First-principles data

Crystal	Space group	System	Method	Volume [Å³ per atom]	observed
Ca3SiO	Imma	uniaxial [010] strain of -0.5%	r²SCAN	20.8	unstrained Ca3SiO (Pnma): volume = 20.98 Å³/atom (diffraction)
Cu4PbSiS4Se2	Cm	-	SevenNet-0 (machine-learned potential)	20.7	-
Ca2CrN3	P-1	-	DFT-LDA	13.0	volume = 13.78 Å³/atom (173 K, diffraction)
alpha-molybdenum monoboride	-	uniaxial [001] strain of -3%	HSE	10.0	unstrained MoB (I41/amd): volume = 10.23 Å³/atom (diffraction)